Simulation summary

| crystal | symmetry | system | expt. | theory | result |
|---|---|---|---|---|---|
| MgZn5Se6 | Pmm2 | - | - | PBEsol | S-wave velocity of the polycrystalline material 2.276 km s⁻¹; elastic-constant Debye temperature TD 266.7 K |
| InSc2AlN4 | P3m1 | - | - | PET-OMAD-S (machine-learned potential) | ΔHf -1.20 eV per atom |
| SiGe | R-3m | +3% axial strain in the [11-20] direction | - | GFN1-xTB (tight binding) | E(ε) − E(0) 6.591 meV/atom; stress along the uniaxial loading direction (positive for tension) 2.936 GPa |
| HfZr3O8 | Amm2 | - | - | PBE | lattice parameter along the a axis 3.617 Å; lattice constant b 7.232 Å; cell length c 10.54 Å; calculated density 6.986 g/cm³; average distance from each atom to its closest neighbor 2.076 Å |
| Ta2TiVO8 | Imm2 | - | - | PBE | magnetization M 0.25 Bohr magnetons per atom |
| cubic double perovskite Ba2BiTaO6 | - | +2% axial strain in the [111] direction | - | r²SCAN | mean atomic volume 16.0 Å³/atom |
| ZrSiC2 | P3m1 | - | - | PBE | incompressibility 158 GPa |
| CsCl-type RbBr | Pm-3m | - | RbBr (Fm-3m): volume = 40.65 Å³/atom (diffraction) | PBE | mean atomic volume 36.9 Å³/atom |